Calculated properties

Bi<sub>2</sub>Mg<sub>2</sub>Ca in P-3m1, trigonal
functional: SevenNet-l3i5+D3(BJ) (machine-learned potential)
volume: 29.3 Å³ per atom
experiment: volume = 29.57 Å³/atom (173 K, diffraction)

Al<sub>2</sub>Co in Cmmm, orthorhombic
functional: SevenNet-0 (machine-learned potential)
remark: doubtful: it relaxed to a cell whose proportions differ from the given one's by over 8%
volume: 12.8 Å³ per atom

MoV<sub>3</sub>O<sub>6</sub> in R3, rhombohedral, +0.8% biaxial strain in the (0001) plane
functional: DFT (PBEsol)
volume: 9.8 Å³ per atom

Sn<sub>2</sub>ZrPb<sub>3</sub>O<sub>9</sub> in Pmm2, orthorhombic, +1% biaxial strain in the (001) plane
functional: PET-OMAD-S (machine-learned potential)
volume: 14.1 Å³ per atom

Sn<sub>3</sub>TiS<sub>4</sub>Se<sub>4</sub> in Cm, monoclinic, -1.5% uniaxial strain along [100]
functional: r2SCAN meta-GGA
volume: 24.6 Å³ per atom

Al<sub>3</sub>YO<sub>6</sub> in R3, rhombohedral, +0.8% uniaxial strain along [0001]
functional: DFT (PBEsol)
volume: 9.7 Å³ per atom

CoFeB in Pbcm, orthorhombic, +1.5% uniaxial strain along [001]
functional: DFT (PBE)
volume: 8.9 Å³ per atom

zinc-blende ZnO
functional: r2SCAN meta-GGA
volume: 11.9 Å³ per atom
experiment: ZnO (P63mc): volume = 11.90 Å³/atom (293 K, diffraction)

Al<sub>3</sub>Ga<sub>4</sub>InSb<sub>8</sub> in R3m, rhombohedral
functional: CHGNet 0.3.0 (machine-learned potential)
volume: 30.7 Å³ per atom

Hf3ZrO8 in I-42m
functional: DFT (PBE)
volume: 11.4 Å³ per atom

AlTa<sub>8</sub>TiC<sub>6</sub> in P-6m2, hexagonal, +2.4% biaxial strain in the (0001) plane
functional: MACE-MPA-0 (machine-learned potential)
volume: 13.2 Å³ per atom

Be<sub>2</sub>MgAs<sub>2</sub> in P-3m1, trigonal
functional: SCAN
volume: 15.8 Å³ per atom

Ba<sub>2</sub>OI<sub>2</sub> in Ibam, orthorhombic
functional: MACE-MPA-0+D3(BJ) (machine-learned potential)
volume: 35.5 Å³ per atom

rock-salt tantalum carbide in Fm-3m, cubic, -3% uniaxial strain along [111]
functional: DFT (PBE)
volume: 11.1 Å³ per atom
experiment: unstrained TaC (Fm-3m): volume = 11.04 Å³/atom (diffraction)

Ga<sub>5</sub>InP<sub>3</sub>As<sub>3</sub> in Cm, monoclinic, -2.25% biaxial strain in the (001) plane
functional: GFN1-xTB (tight binding)
volume: 22.8 Å³ per atom

TbCo3Ni2Ge in P63/mmc
functional: DFT (PBE)
volume: 13.5 Å³ per atom

ReCrS<sub>6</sub> in P4/m, tetragonal, at 5 GPa
functional: DFT (PBEsol)
volume: 18.2 Å³ per atom

Zn<sub>2</sub>Ga<sub>2</sub>Sr in Imm2, orthorhombic
functional: PET-MAD-S 1.6 (machine-learned potential)
volume: 20.1 Å³ per atom

CoIrSi<sub>2</sub> in P2<sub>1</sub>, monoclinic, +1.2% uniaxial strain along [001]
functional: DFT (PBE)
volume: 12.4 Å³ per atom

B1 indium nitride, +1.5% biaxial strain in the (001) plane
functional: DFT (PBEsol)
volume: 12.8 Å³ per atom
experiment: unstrained InN (P63mc): volume = 15.39 Å³/atom (diffraction)

Ruddlesden-Popper ZrSr<sub>2</sub>O<sub>4</sub> in I4/mmm, tetragonal, at 12 GPa
functional: PET-MAD-S 1.6 (machine-learned potential)
volume: 14.3 Å³ per atom

MnTe (manganese telluride) in Fm-3m, cubic
functional: rSCAN
remark: not the ground state
volume: 25.2 Å³ per atom
experiment: MnTe (P63/mmc): volume = 25.70 Å³/atom (300 K, diffraction)

NiSi<sub>2</sub> (nickel disilicide) in Fm-3m, cubic, +0.75% biaxial strain in the (001) plane
functional: DFT (PBE)
volume: 13.5 Å³ per atom
experiment: unstrained NiSi2 (Fm-3m): volume = 13.17 Å³/atom (diffraction)

AlGa<sub>3</sub>In<sub>2</sub>Sb<sub>6</sub> in Cm, monoclinic
functional: r2SCAN meta-GGA
volume: 31.1 Å³ per atom